Simulation summary

According to r²SCAN, cubic Sn<sub>4</sub>Pd<sub>4</sub>VHf<sub>3</sub> [#215] has a volume per atom of 20.7 Å³/atom.
At the GGA-PBEsol level, a cubic Mn<sub>4</sub>Nb<sub>3</sub>ZrSb<sub>4</sub>(111) slab [#215] shows a surface energy γ of 1.76 J/m^2.
According to HSEsol, Ba2ZnSb2 [Ibam] has a formation energy of -1.04 eV atom⁻¹.
At the r²SCAN level, MnAlSi [P4/nmm] (no spin) shows a theoretical direct band gap of 1.20 eV.
According to HSE, monoclinic CoMnO<sub>4</sub>H [#6] has a theoretical band gap E<sub>g</sub> of 2.55 eV.
At the r²SCAN+rVV10 level, monoclinic Al<sub>2</sub>GaInMn<sub>2</sub>Te<sub>6</sub>Se<sub>2</sub> [#6] shows a theoretical band gap E<sub>g</sub> of 0.52 eV.
According to r²SCAN, W2MoN5 [Cmcm] has a max. atomic moment of 0.24 μ_B, a volume magnetization μ<sub>0M</sub> of 0.00 T, an absolute spin polarisation at the Fermi level of 0.00 % and an energy change from FM to the most stable non-FM ordering of -5 meV per magnetic atom.
At the r²SCAN level, alpha-B shows a volume per atom of 7.2 Å³/atom. In the lab, it shows a volume of 7.32 Å³/atom (diffraction).
At the r²SCAN level, tetragonal Pd<sub>5</sub>VTe [#123] shows a B<sub>0</sub> of 142 GPa.
At the HSE level, orthorhombic MoBi<sub>2</sub>O<sub>6</sub> [#64] shows a theoretical band gap E<sub>g</sub> of 0.98 eV. Measurements on MoBi2O6 (orthorhombic, Pca21) find a band gap of 2.74 eV (powder, UV-vis diffuse reflectance).
At the r²SCAN+rVV10 level, orthorhombic ScZn<sub>3</sub>AgSe<sub>5</sub> [#31] shows a theoretical band gap E<sub>g</sub> of 1.32 eV.
At the r²SCAN level, a hexagonal Ni<sub>2</sub>Ca(11-23) slab [#191] (without spin polarization) shows a WF of 3.27 eV.
According to r²SCAN, cubic Be<sub>8</sub>Pd<sub>7</sub>Fe [#227] has a max. atomic moment of 0.87 μ_B, a volume magnetization μ<sub>0M</sub> of 0.00 T, an absolute spin polarisation at the Fermi level of 0.00 % and an energy change from FM to the most stable non-FM ordering of -8 meV per magnetic atom.
According to r²SCAN+rVV10, triclinic Sn<sub>2</sub>Cu<sub>2</sub>O<sub>5</sub> [#1] has a volume per atom of 12.0 Å³/atom.
At the r²SCAN+U level, orthorhombic AlMnLaO<sub>4</sub> [#62] (remark: the magnetic order is undecided) shows a magnetic moment per atom of 0.00 μ_B/atom.
According to derived from the RPA on the spins' coupling (on r²SCAN+U's orbitals), NiFe2O4 [I212121] has an E<sub>FM</sub> − E<sub>AFM</sub> for the lowest antiparallel configuration (RPA) of 190 meV per magnetic atom.